First-principles data

When orthorhombic intermetallic TiWPtCu [Pmmm, orthorhombic] is calculated with DFT-PBEsol, the resistivity at 300 K is 17 μΩ cm.

When YCuAu4 [R3m] is calculated with HSEsol, the density of states within about 0.2 eV of the Fermi level is 0.470 states/eV per atom.

We ran LAK on trigonal gallium aluminum nitride (GaAl₅N₆) [P31m, trigonal] and found that its calculated smallest direct gap is 4.906 eV.

When tetragonal tantalum palladium antimonide (TaPd₆Sb) [P4/mmm, tetragonal] is calculated with optB88-vdW, the volume is 16 Å³/atom.

When hexagonal cobalt molybdenum nitride (CoMoN₂) [P6₃/mmc, hexagonal] is calculated with AM05, the magnetic moment is 0.7 μB/atom.

When trigonal Hf₂SnS₃Se₃ [P3m1, trigonal] is calculated with optB88-vdW, the calculated band gap is 0.2 eV.

When rhombohedral francium osmium fluoride (FrOsF₆) [R3̄m, rhombohedral] (+2% biaxial strain parallel to (101̄0), zero out-of-plane strain) is calculated with hybrid DFT (HSE06), the lowest optical phonon at the zone centre (negative if imaginary) is 15.69 cm⁻¹.

When cubic titanium rhodium arsenide (TiRhAs) [F4̄3m, cubic] (ε = +2% along [111], all other strain components zero) is calculated with DFT (r2SCAN), the calculated band gap is 1.0 eV.

We ran DFT-PBEsol on tetragonal intermetallic Hf₂Cu [P4/mmm, tetragonal] and found that its volume is 18 Å³/atom. In the lab, Hf2Cu (I4/mmm) shows a volume of 18.64 Å³/atom (diffraction).

We ran PET-OMat-S (machine-learned potential) on rhombohedral In₄NAs₃ [R3m, rhombohedral] (-2.4% biaxial strain parallel to (0001), zero out-of-plane strain) and found that its energy relative to the unstrained cell is 12.55 meV/atom and its mean in-plane stress, positive in tension is -3.345 GPa.

When tetragonal intermetallic Ti₃Au [P4/mmm, tetragonal] is calculated with RPA@r²SCAN, the formation energy is -0.2 eV/atom.

When trigonal Sn₃Ge₂S₁₀ [P3̄m1, trigonal] (-2.4% biaxial strain parallel to (0001), zero out-of-plane strain) is calculated with hybrid DFT (HSE06), the calculated smallest direct gap is 1.830 eV.